Calculated properties

Lu2Si2O7 (space group Fd-3m), -0.5% uniaxial strain along [110]
functional: DFT-PBEsol
remark: doubtful
hole mass (harmonic mean over directions): 1.318 m_e

CdMg2Bi2 (space group P-3m1)
functional: DFT (LDA)
remark: without LO-TO splitting
highest zone-center phonon: 215 cm⁻¹

InGaAl4P6 (space group C222), -1.5% uniaxial strain along [010]
functional: GLLB-SC
hole mass (harmonic mean over directions): 0.348 m_e

Ni4TiPbO8 (space group F-43m)
functional: DFT-PBEsol
remark: not the ground state; without LO-TO splitting
highest zone-center phonon: 638 cm⁻¹

ScAlO3 (space group R32)
functional: SevenNet-l3i5 (machine-learned potential)
bulk modulus: 196 GPa
experimental value: ScAlO3 (GdFeO3-type perovskite, Pnma): bulk modulus = 218 GPa (isothermal, from high-pressure compression)

InSbS3 (space group R3m)
functional: PET-OMAD-S+D3(BJ) (machine-learned potential)
volume: 21.5 Å³ per atom

BN (space group P-6m2)
functional: DFT (LDA)
lowest optical phonon at the zone centre (negative if imaginary): 54.02 cm⁻¹

FePt3Ni2 (space group Pmmm), +1% biaxial strain in the (001) plane
functional: DFT-PBE
remark: doubtful
density of states within about 0.4 eV of the Fermi level: 1.229 states/eV per atom
spin polarisation near the Fermi level: -42.53 %
largest spin moment on one atom: 3.027 μB
energy relative to the unstrained cell: 3.154 meV/atom

ScNb3Al12 (space group P4mm)
functional: DFT-PBEsol
remark: doubtful: it includes the strain energy of another functional's geometry
formation energy: -0.37 eV per atom

ordered In0.5Ga0.5P (space group Cm)
functional: DFT-PBEsol
volume: 22.6 Å³ per atom

ceria (CeO2) (space group Fm-3m), +2% uniaxial strain along [110], other dimensions held
functional: DFT-HSE06
calculated band gap: 3.32 eV
experimental value: unstrained CeO2 (fluorite, Fm-3m): band gap = 3.25 eV (powder, diffuse reflectance)

GeSe (space group F-43m)
functional: DFT-PBE
volume: 32.1 Å³ per atom
experimental value: GeSe (Pnma): volume = 22.91 Å³/atom (diffraction)

ordered In0.5Al0.5Sb (space group R3m)
functional: DFT-HSE06
remark: doubtful: it includes the strain energy of another functional's geometry
energy relative to the F-43m order: 0.054 meV/atom

ordered Ga0.5Al0.5As (space group P3m1), +4.5% biaxial strain in the (0001) plane
functional: PET-OMat-S (machine-learned potential)
energy relative to the unstrained cell: 40.26 meV/atom
mean in-plane stress, positive in tension: 5.547 GPa

Ti2AgCu (space group P4mm)
functional: DFT-PBE
lattice constant a: 3.195 Å
lattice constant c: 6.202 Å
density: 7.005 g/cm³
mean distance to the nearest neighbour: 2.703 Å
shortest distance from Ti to its first shell of neighbours: 2.646 Å
longest distance from Ti to its first shell of neighbours: 3.306 Å

ScGeSbTe4 (space group Cccm)
functional: SevenNet-0 (machine-learned potential)
transverse speed of sound in a polycrystal: 1.874 km/s
elastic Debye temperature: 198.0 K

NaLi2F3 (space group I4/mmm), +2% uniaxial strain along [001]
functional: DFT-PBEsol
hole mass (harmonic mean over directions): 2.318 m_e

ordered Mg0.75Zn0.25F2 (space group Immm)
functional: DFT-HSE06
calculated band gap: 8.00 eV

ε-TaN (space group P-62m), -3% biaxial strain in the (0001) plane
functional: LDA (VWN)
density of states within about 0.2 eV of the Fermi level: 0.096 states/eV per atom

Fe2CoNi (space group P4mm), +3% uniaxial strain along [110]
functional: PET-OMat-S (machine-learned potential)
volume: 11.6 Å³ per atom

3C-SiC (space group F-43m), +0.5% biaxial strain in the (111) plane
functional: DFT-PBEsol
lattice constant a: 4.372 Å
density: 3.187 g/cm³
mean distance to the nearest neighbour: 1.889 Å
shortest distance from C to its first shell of neighbours: 1.889 Å
longest distance from C to its first shell of neighbours: 1.895 Å
strain normal to the (111) plane: -0.106 %
experimental value: unstrained SiC (3C, F-43m): a = 4.36 Å (300 K); unstrained SiC (zincblende, F-43m): density = 3.17 g/cm³ (300 K)

cubic SrZrO3 (space group Pm-3m)
functional: DFT (LDA)
shear modulus (Hill average): 98.62 GPa
Young's modulus (Hill average): 249.4 GPa
elastic constant C11: 371.7 GPa
elastic constant C12: 78.76 GPa
elastic constant C44: 75.30 GPa
experimental value: SrZrO3 (perovskite, Pnma): Young's modulus = 169.5 GPa (ceramic, pressureless sintered, nanoindentation)

lanarkite (Pb2SO5), +1% biaxial strain in the (001) plane
functional: PET-OMAD-S (machine-learned potential)
volume: 15.7 Å³ per atom
experimental value: unstrained Pb2SO5 (C2/m): volume = 15.61 Å³/atom (diffraction)

KLiTa2O6 (space group R3)
functional: DFT-PBE
volume: 12.8 Å³ per atom

ZrWO5 (space group I4mm), at 6 GPa
functional: DFT-PBE
volume: 19.0 Å³ per atom

Au2AgSn (space group P-6m2)
functional: DFT-r2SCAN
density of states within about 0.2 eV of the Fermi level: 0.489 states/eV per atom
mean Fermi velocity: 7.986 10⁵ m/s

ordered InP0.2Sb0.8 (space group R3m)
functional: PET-OMat-S (machine-learned potential)
elastic constant C44: 15.60 GPa
Poisson's ratio (Hill average): 0.301
Vickers hardness (empirical estimate): 2.765 GPa
longitudinal speed of sound in a polycrystal: 3.494 km/s
transverse speed of sound in a polycrystal: 1.866 km/s
elastic Debye temperature: 190.7 K

CsCl-type LaHg (space group Pm-3m)
functional: PBE+rVV10L
volume: 29.4 Å³ per atom
experimental value: volume = 28.25 Å³/atom (diffraction)

NbWSe4 (space group P-6m2), -3.6% biaxial strain in the (0001) plane, other dimensions held
functional: GFN1-xTB (tight binding)
remark: without LO-TO splitting
highest zone-center phonon: 309 cm⁻¹

SiO2 (space group P1), -2.4% biaxial strain in the (001) plane
functional: PBE0@PBE
calculated smallest direct gap: 8.351 eV
experimental value: unstrained SiO2 (P42/mnm): optical gap = 8.75 eV (single crystal, 290 K, optical absorption threshold)

In2Ga2P2SbAs (space group P1)
functional: DFT-r2SCAN
density: 5.084 g/cm³
mean distance to the nearest neighbour: 2.465 Å
lattice constant a: 7.996 Å
lattice constant b: 7.999 Å
lattice constant c: 8.330 Å

GeTi3O8 (space group P2/m)
functional: optB88-vdW
volume: 10.4 Å³ per atom